DFT results

Task: estimate the r²SCAN+rVV10 result for USbTe [No. 129] (remark: the magnetic order is undecided).
Answer: largest atom-resolved magnetic moment 2.62 Bohr magnetons, net magnetization 0.37 T, magnitude of the spin polarisation P at the Fermi energy 77 % and energy by which FM order is favored over the best competing order 3 meV per magnetic atom
In experiments on it, the ordered moment is 1.93 μB (tetragonal P4/nmm, single crystal, for U, magnetization) and the saturation moment per atom is 0.6433 μB (2 K, vibrating-sample magnetometry).

Q: What does r²SCAN+rVV10 give for Ru3CoY2 [No. 166]?
A: The magnetic moment is 0.14 μ_B/atom.

Task: estimate the HSE06 result for ZnRb2GeTe4 [No. 121].
Answer: magnetic moment 0.00 μ_B/atom

Task: estimate the r²SCAN+rVV10 result for marcasite-type RuSb2.
Answer: rigidity modulus 90.4 GPa and Young's modulus (Y) 220 GPa

Task: estimate the DD-RSH-CAM, as a correction to r²SCAN result for a (0 1 0)-oriented ZnMg2S3 surface [No. 9].
Answer: electron affinity χ calculated with DD-RSH-CAM 2.68 eV and ionisation potential of the most stable crystal face calculated with DD-RSH-CAM 7.70 eV

Task: estimate the r²SCAN+rVV10 result for a (0 0 1)-oriented Au2SrGeSe4 surface [No. 23].
Answer: semilocal EA 4.73 eV and ionisation potential from a semi-local functional 5.44 eV

Q: What does r2SCAN give for the selenium interstitial (Se_i) in RuAlO4 [No. 14] (remark: with one Al atom pushed out of its site)?
A: The excess volume of the cell with one added Se atom over the pristine cell is 12.7 Å^3.

Q: What does r²SCAN+rVV10 give for MgAuZn [Pnma]?
A: The density is 9.18 g/cc, the decomposition energy ΔE_d (compound minus competing phases) is 5 meV/atom, the atomization energy per atom is 2.83 eV atom⁻¹ and the electronic density of states at the Fermi level N(E_F) is 0.34 per eV per atom.

Task: estimate the r2SCAN result for PdCuTe4 [No. 10].
Answer: rigidity modulus 25 GPa and Young's modulus (Y) 66 GPa

Task: estimate the r2SCAN result for Al2AgPr [No. 166].
Answer: density 6.07 g/cc, decomposition energy ΔE_d (compound minus competing phases) 16 meV/atom and electronic density of states at the Fermi level N(E_F) 0.55 per eV per atom

Task: estimate the DD-r²SCANH with spin-orbit coupling result for tetragonal HfSrO3 [No. 140].
Answer: theoretical E_g 6.75 eV
When HfSrO3 (cubic perovskite, Pm-3m) is measured, the band gap is 6.1 eV.

Task: estimate the r²SCAN+rVV10 result for InSrF5 [No. 15].
Answer: ΔE_f -3.51 eV atom⁻¹

Q: What does r2SCAN give for SrFeTeO6 [C2]?
A: The ΔE_f is -1.80 eV atom⁻¹.

Q: What does r2SCAN give for Pd5Ge [No. 12]?
A: The average volume per atom is 14.9 Å³/atom.

Q: What does r2SCAN give for a (2 0 1)-oriented Sn2Mn3 surface [No. 62]?
A: The work function is 4.29 eV.

Task: estimate the r2SCAN result for InBiS2 [No. 11].
Answer: density 5.97 g/cc, decomposition energy ΔE_d (compound minus competing phases) 19 meV/atom and atomization energy per atom 3.20 eV atom⁻¹